Simulation summary

| compound | symmetry | system | method | result | observed |
|---|---|---|---|---|---|
| δ′-Ti₂N | - | - | PET-MAD-S 1.6 (machine-learned potential) | ΔE_f -1.48 eV/atom | Ti2N (P42/mnm): formation enthalpy = -397.4 kJ/mol (handbook value quoted as experimental) |
| As3 Ga4 P1 | Cm, #8 | neutral point defect As_Ga (site 1 of 8), calculated in a cell of 32 atoms | HSE06 | theoretical energy gap between occupied and unoccupied states 0.197 eV | - |